{"compound": "Pb4C3Ge", "space_group": "No. 115", "system": "P = 4 GPa", "method": "r2SCAN", "cell parameter a [angstrom]": 3.811, "unit-cell edge length c [angstrom]": 11.43, "calculated density [g/cm3]": 9.379, "mean distance to the closest neighbouring atom [angstrom]": 2.340, "min. Ge–1NN distance [angstrom]": 2.661, "maximum distance from Ge to its first-shell neighbors [angstrom]": 2.661}
{"compound": "pyrite-type SnO2", "space_group": "Pa-3", "experiment": "SnO2 (tetragonal, P42/mnm): density = 7 g/cm³", "method": "PBE", "cell parameter a [angstrom]": 5.157, "calculated density [g/cm3]": 7.300, "mean distance to the closest neighbouring atom [angstrom]": 2.106, "min. O–1NN distance [angstrom]": 2.106, "maximum distance from O to its first-shell neighbors [angstrom]": 2.106}
{"compound": "InF3", "space_group": "R-3c", "experiment": "a = 5.41, c = 14.377 Å (diffraction), density = 4.39 g/cm³ (hexagonal, 298 K)", "method": "r2SCAN", "cell parameter a [angstrom]": 5.246, "unit-cell edge length c [angstrom]": 14.71, "calculated density [g/cm3]": 4.884, "mean distance to the closest neighbouring atom [angstrom]": 2.083}
{"compound": "Zintl phase NaIn", "experiment": "a = 7.297 Å (B32 (NaTl type)), density = 4.7 g/cm³ (B32)", "method": "PBE", "cell parameter a [angstrom]": 7.466, "calculated density [g/cm3]": 4.399, "mean distance to the closest neighbouring atom [angstrom]": 3.233}